Simulation summary

tetragonal yttrium dicarbide (I4/mmm, no. 139), -3% uniaxial strain along [001], other dimensions held by PET-OMat-S (machine-learned potential) (remark: without LO-TO splitting) => ω_max(Γ) 1693 cm-1
rock-salt zirconium carbide, -1.5% biaxial strain in the (001) plane by DFT-r2SCAN (remark: without LO-TO splitting) => ω_max(Γ) 447 cm-1; vs expt.: unstrained ZrC (Fm-3m): zone-centre TO phonon = 13 THz (zone-centre optical mode, TO and LO not distinguished)
TaMo (Pm-3m) by revPBE (remark: without LO-TO splitting) => ω_max(Γ) 218 cm-1
B1 sodium fluoride, at 6 GPa by DFT (LDA) (remark: without LO-TO splitting) => ω_max(Γ) 332 cm-1; vs expt.: NaF (Fm-3m) at ambient pressure: highest zone-centre phonon = 250.5 cm⁻¹
cubic gallium antimonide by PET-MAD-S 1.6 (machine-learned potential) (remark: without LO-TO splitting) => ω_max(Γ) 222 cm-1; vs expt.: highest zone-centre phonon = 226 cm⁻¹ (by Raman scattering, on a bulk sample)
NbTiMo2 (Cmmm, no. 65) by PET-OMAD-S (machine-learned potential) (remark: without LO-TO splitting) => ω_max(Γ) 238 cm-1
cubic ruthenium ditelluride by DFT-PBEsol (remark: without LO-TO splitting) => ω_max(Γ) 235 cm-1; vs expt.: highest zone-centre phonon = 247 cm⁻¹ (single crystal, 80 K, far-infrared reflectance peak)
lutetium (P63/mmc, no. 194) by PET-OMAD-S (machine-learned potential) (remark: without LO-TO splitting) => ω_max(Γ) 112 cm-1
LaBi3 (Pm-3m, no. 221) by DFT-PBEsol (remark: without LO-TO splitting) => ω_max(Γ) 103 cm-1
B2 AuY (Pm-3m) by PET-OMat-S (machine-learned potential) (remark: without LO-TO splitting) => ω_max(Γ) 95 cm-1
niobium phosphide (P-6m2, no. 187) by DFT-PBEsol (remark: without LO-TO splitting) => ω_max(Γ) 370 cm-1; vs expt.: NbP (non-centrosymmetric body-centred tetragonal (NbAs type), I41md): highest zone-centre phonon = 389.2 cm⁻¹ (single crystal, 300 K, polarized micro-Raman)
Cu2As (P4/nmm, no. 129) by PET-OMAD-S (machine-learned potential) (remark: without LO-TO splitting) => ω_max(Γ) 234 cm-1
rock-salt hafnium carbide by DFT-PBE (remark: without LO-TO splitting) => ω_max(Γ) 427 cm-1
chalcopyrite copper indium diselenide (I-42d, no. 122) by PET-OMAD-S (machine-learned potential) (remark: without LO-TO splitting) => ω_max(Γ) 208 cm-1; vs expt.: highest zone-centre phonon = 212 cm⁻¹ (unpolarised far-infrared reflectivity)
rock-salt TiN (Fm-3m), at 7.5 GPa by PET-OMAD-S (machine-learned potential) (remark: without LO-TO splitting) => ω_max(Γ) 555 cm-1
rock-salt BaSe (Fm-3m), -1% uniaxial strain along [110] by DFT-PBEsol (remark: without LO-TO splitting) => ω_max(Γ) 110 cm-1; vs expt.: unstrained BaSe (Fm-3m): highest zone-centre phonon = 100 cm⁻¹ (infrared reflection TO mode)